Compound	Space group	Case	Theory	Remark	Result	measured
YZnNiGe2	I-4m2	-	PBEsol	-	average volume per atom 16.4 Å³ per atom	-
molybdenum diselenide (MoSe2)	Pa-3	-	HISS	-	net spin moment 0.67 μB per atom	-
Cd2Sn3O8	C2/m	-	r²SCAN+D3(BJ)	-	total (electronic + ionic) dielectric constant 9.9	-
LaRh2NiB	P4/mmm	on the lattice of ScRh2NiB	PBEsol	-	N(E) within ~0.2 eV of E_F 0.145 states/eV per atom; highest spin moment of any atom 0.000 μ_B; directionally averaged bare plasma frequency 3.270 eV; ω_p (basal plane) 3.572 eV; Drude plasma frequency for light polarized along c 2.560 eV; direction-averaged ρλ 32.34 10⁻¹⁶ Ω m²	-
boron subarsenide (B6As)	R-3m	-	r2SCAN	-	average volume per atom 9.2 Å³ per atom	-
TaVSi2Sb2	P4mm	-	vdW-DF3-opt1	-	formation energy per atom -0.30 eV per atom	-
Ta6CN2	P312	-	r²SCAN+SOC	-	formation energy per atom -0.94 eV per atom	-
Ni6SiSb	P4/mmm	-	PET-OMat-S (machine-learned potential)	without LO-TO splitting	highest Γ-point phonon frequency 310 cm⁻¹	-
potassium bismuth sulfide (KBiS2)	P-3m1	-	r2SCAN	-	average volume per atom 27.6 Å³ per atom	KBiS2 (R-3m): volume 27.18 Å³/atom (293 K, diffraction)
PbCdSn2Te4	P2/m	-	HSE06	-	average volume per atom 31.6 Å³ per atom	-
cobalt monosilicide (CoSi)	P6_3/mmc	-	PBEsol	-	average volume per atom 12.0 Å³ per atom	-
SnSi5C6	P-4m2	-	PET-OMat-S (machine-learned potential)	-	Voigt–Reuss–Hill shear modulus 155.7 GPa; VRH Young's modulus 366.4 GPa; single-crystal elastic constant C11 432.7 GPa; single-crystal elastic constant C12 21.00 GPa; single-crystal elastic constant C13 113.9 GPa; single-crystal elastic constant C33 337.4 GPa	-
LiTlZrF6	P312	under biaxial strain of +3% in the (0001) plane, other dimensions fixed	PBEsol	-	total (electronic + ionic) dielectric constant 14.0	-
LaNiAl2	Cmcm	-	PBEsol	-	N(E) within ~0.2 eV of E_F 0.616 states/eV per atom; Voigt–Reuss–Hill shear modulus 42.87 GPa; VRH Young's modulus 109.8 GPa; ν (Hill average) 0.280; longitudinal sound velocity v_l (polycrystalline) 5.088 km s⁻¹; transverse acoustic velocity v_T in polycrystalline form 2.811 km s⁻¹	-
Pt2RhCu5	I4/mmm	-	PET-OMAD-S (machine-learned potential)	-	average volume per atom 12.6 Å³ per atom	-
GaAl2NP2	P3m1	-	PET-OMAD-S (machine-learned potential)	-	single-crystal elastic constant C44 40.62 GPa; ν (Hill average) 0.298; calculated Vickers hardness (empirical relation) 7.080 GPa; longitudinal sound velocity v_l (polycrystalline) 7.049 km s⁻¹; transverse acoustic velocity v_T in polycrystalline form 3.780 km s⁻¹; Debye temperature from elastic constants 490.3 K	-